crystal; space group; case; functional; average volume per atom [Å^3/atom]; experiment
SrGaSiH; P3m1; -; GGA-PBE; 19; volume 19.00 Å³/atom (diffraction)
B2 CoAl; Pm-3m; +0.75% biaxial strain in the (111) plane; PET-MAD-S 1.6 (machine-learned potential); 11; -
L12 zirconium trialuminide; Pm-3m, No. 221; -; PET-OMAD-S (machine-learned potential); 17; ZrAl3 (I4/mmm): volume 17.34 Å³/atom (diffraction)
tetragonal platinum(II) sulfide; -; biaxially strained by -2% in the (001) plane; PET-OMat-S (machine-learned potential); 19; unstrained PtS (P42/mmc): volume 18.36 Å³/atom (diffraction)